Computed values

According to PET-OMat-S (machine-learned potential), Ni3CoSi4 (space group Pm) has a volume per atom of 12.0 Å^3/atom.
According to PBEsol, Ba4Ge2Se4Te3S (space group Pm) has a volume per atom of 31.8 Å^3/atom.
According to PBEsol, CdCsBr3 (space group P63/mmc) has a volume per atom of 33.7 Å^3/atom. Experimentally, CdCsBr3 (P63mc) has a volume of 34.87 Å³/atom (293 K, diffraction).
According to SevenNet-l3i5 (machine-learned potential), Cd5SeTe4 (space group R3m) has a volume per atom of 35.1 Å^3/atom.